TaCo2Ag [P4/mmm], V substituting for Ta, 12.5% V; GGA-PBEsol; density of states N(E) averaged over approximately EF ± 0.4 eV: 0.537 states/eV per atom
B2 CuPd [No. 221]; MEAM (force field); volume: 13 Å³ per atom; vs observed: volume 13.34 Å³/atom (diffraction)